Within r²SCAN, the (10-10) surface of KCoCl3 (P63/mmc) (11.8 Å film) (remark: doubtful: the reference from which the result counts may be unsound) is found to have a γ_surf of 0.1 J m⁻². The (11-20) surface of BaRh2Zn (R-3m) (6.6 Å film) was studied in r²SCAN+SOC, where its γ_surf equals 1.1 J m⁻². Within GGA-PBEsol, CrB-type LaGa is found to have an electronic density of states near the Fermi level (within about 0.2 eV) of 0.956 states/eV per atom and an average Fermi velocity of 2.312 10⁵ m/s. The (110) surface plane of AuSb (Fm3̄m) (slab thickness = 6.0 Å) was studied in HSE12s (remark: doubtful), where its work function Φ equals 4.6 eV. Within GGA-PBEsol, Mo8CP3 (P422) is found to have an electronic density of states near the Fermi level (within about 0.4 eV) of 0.690 states/eV per atom and a ΔE_mix vs. I4/mcm Mo₂P and I4/mcm Mo₂C of 44.16 meV per atom. A substitutional palladium impurity at the cobalt site in a sheet of CoO₂ (1/12 substitution) was studied in GGA-PBEsol, where its work function Φ equals 7.5 eV. Within r²SCAN+SOC, the (10-10) surface of MgScGa (P63/mmc) (8.2 Å film) is found to have a calculated VBM–CBM gap of 0.0 eV. CaRhAsF (P4/nmm) was studied in GGA-PBEsol, where its c33 equals 102.4 GPa, its c44 equals 46.36 GPa, its ν_VRH equals 0.285, its polycrystalline P-wave velocity equals 4.883 km s⁻¹, its v_t (polycrystal) equals 2.677 km s⁻¹ and its θ_D from the mean sound velocity equals 351.3 K. BaSrGa₆In₂ (P4mm) was studied in r²SCAN, where its calculated VBM–CBM gap equals 0.0 eV. Y₄ScAu₅ (P4/mmm) was studied in SevenNet-l3i5 (machine-learned potential), where its wavenumber of the lowest-lying optical phonon at the Brillouin zone centre (negative if imaginary) equals 25.59 cm⁻¹. Within GGA-PBEsol, InAgGa₂S₄ (I4/m) (remark: doubtful) is found to have a refractive index at a wavelength of 589 nm of 3.342, an optical extinction coefficient at a wavelength of 589 nm of 0.673 and an optical extinction coefficient at a wavelength of 193 nm of 1.845. chalcopyrite CdSiAs₂ (I4̄2d) was studied in HSE, where its calculated width of the largest electronic gap close to E_F equals 1.443 eV and its calculated ε(lowest unoccupied) − ε(highest occupied) equals 1.443 eV. In the lab, CdSiAs2 (I-42d) shows a band gap of 1.6 eV (chalcopyrite, 298 K). Sc₄GaC₂Sb (P6̄m2) was studied in MACE-MPA-0 (machine-learned potential), where its G_VRH equals 53.62 GPa, its VRH Young's modulus equals 132.7 GPa, its c11 equals 173.3 GPa, its c12 equals 62.43 GPa, its c13 equals 38.22 GPa and its c33 equals 142.4 GPa. The (11-20) surface of Co4ZnGa3 (R-3m) (10.0 Å film) was studied in DFT-LDA (remark: doubtful: it includes the strain energy of another functional's geometry), where its γ_surf equals 2.1 J m⁻². Te substituting for Sb (site 3 of 3) in Ga6AlAsSb6 (Imm2) (1 in 12) was studied in HSE, where its calculated width of the largest electronic gap close to E_F equals 0.563 eV and its calculated ε(lowest unoccupied) − ε(highest occupied) equals 0.000 eV. The (100) surface plane of YVGe (P4/nmm) (slab thickness = 9.6 Å) was studied in r²SCAN (remark: doubtful), where its work function Φ equals 3.6 eV. Within r²SCAN, YMnAlS₄ (Imma) (remark: not the ground state) is found to have a largest atomic spin magnetic moment of 4.504 μB. Within r²SCAN, a neutral gallium vacancy in Ta₅GaSi₂ (I4/mcm) (cell size N_atoms = 32) is found to have an average outward displacement of the defect's nearest neighbors of -0.036 Å and a largest atomic shift in the host crystal of 0.067 Å. A substitutional silicon impurity at the germanium site (site 2 of 5) in Sn₂Ge₅ (P1̄) (1/20 substitution) was studied in optB86b-vdW, where its electronic density of states near the Fermi level (within about 0.4 eV) equals 0.085 states/eV per atom. A neutral Te-on-Cd antisite (site 1 of 4) in Cd6SSe2Te3 (Pmm2) (24-atom cell, from the pure elements) was studied in PET-OMat-S (machine-learned potential), where its E_f equals 2.4 eV. The (010) surface of Sr2MgPt2Sn3 (Cm) (8.8 Å film) was studied in r²SCAN, where its γ_surf equals 0.9 J m⁻². Within GGA-PBEsol, the (101̄0) surface plane of PdTl₂F₆ (P3̄m1) (slab thickness = 10.2 Å) is found to have a conduction band minimum below the vacuum level of 5.0 eV. Within r²SCAN, KNaLaNbO5 (P4/nmm) is found to have a mean atomic volume of 15 Å^3/atom. Experimentally, KNaLaNbO5 (P4/nmm) has a volume of 15.55 Å³/atom (diffraction). Within WC, L12 PtNi₃ (Pm3̄m) is found to have a calculated VBM–CBM gap of 0.0 eV.